DFT results

formula & space group & experimental value & theory & remark & result \\
\hline
MnAlSi & Fdd2 & - & r2SCAN & - & maximum local moment m_max 1.69 μB; spontaneous magnetization 0.00 T; energy change from FM to the most stable non-FM ordering -247 meV per magnetic atom \\
LaOBr & P4/nmm, no. 129 & - & r2SCAN & without LO-TO splitting & highest optical phonon frequency at Γ 454 cm^-1 \\
CaCO3 & P6_322, no. 182 & CaCO3 (R-3c): volume 12.27 Å³/atom (diffraction) & r2SCAN & - & volume per atom 12.4 Å3/atom \\
B3AsS6 & Pa-3, no. 205 & - & r2SCAN & - & volume per atom 25.3 Å3/atom \\